Formula; Symmetry; observed; Theory; Atomic volume [A^3/atom]
BrClLiRb; Cmcm; -; r2SCAN+rVV10; 28
MnRbSe3Ti; P2_1/m; -; r2SCAN+rVV10; 25
CoF4O2; P-1; -; r2SCAN+U+rVV10; 12
Au4BiCa2Ga3; P-4m2; -; DFT (r2SCAN); 22
C15H9F5N2O; P-1; -; r2SCAN+rVV10; 10
Sr5Sn3F; I4/mcm; -; DFT (r2SCAN); 33
C8H18N3OP; P-1; -; r2SCAN+rVV10; 8
Ti13Sn3; Pm; -; DFT (r2SCAN); 18
Ga3PtSr3; C2/m; -; DFT (r2SCAN); 27
C2MnO6; P2_1/c; C2MnO6 (C2/c): volume 14.68 Å³/atom (diffraction); r2SCAN+U; 10
Zr2NiCu; Pm; -; DFT (r2SCAN); 17
Lu5Rh3; P63/mcm; -; DFT (r2SCAN); 21
HfRh3Sc2; P4/mmm; -; DFT (r2SCAN); 17
Ba2HfTiN4; P4mm; -; DFT (r2SCAN); 17
Ge2LaRh5; Immm; -; DFT (r2SCAN); 17
Ba8PdPt2Au; P2/m; -; DFT (r2SCAN); 45
ordered AuIn0.5Al0.5; R-3m; -; DFT (r2SCAN); 19
Al2In5Ti4; P2/m; -; DFT (r2SCAN); 19
AgCa4Ga; C2/c; -; DFT (r2SCAN); 32
AuKO2; Cmcm; AuKO2 (Pmmm): volume 15.75 Å³/atom (diffraction); DFT (r2SCAN); 19
Gd3Ru4Si12; Cmce; -; DFT (r2SCAN); 16
AsLaPRu2; I4mm; -; DFT (r2SCAN); 18
AgBr5Cs2Rb; Cmc2_1; -; r2SCAN+rVV10; 36
Ba2CuMoO6; I4/mmm; -; DFT (r2SCAN); 13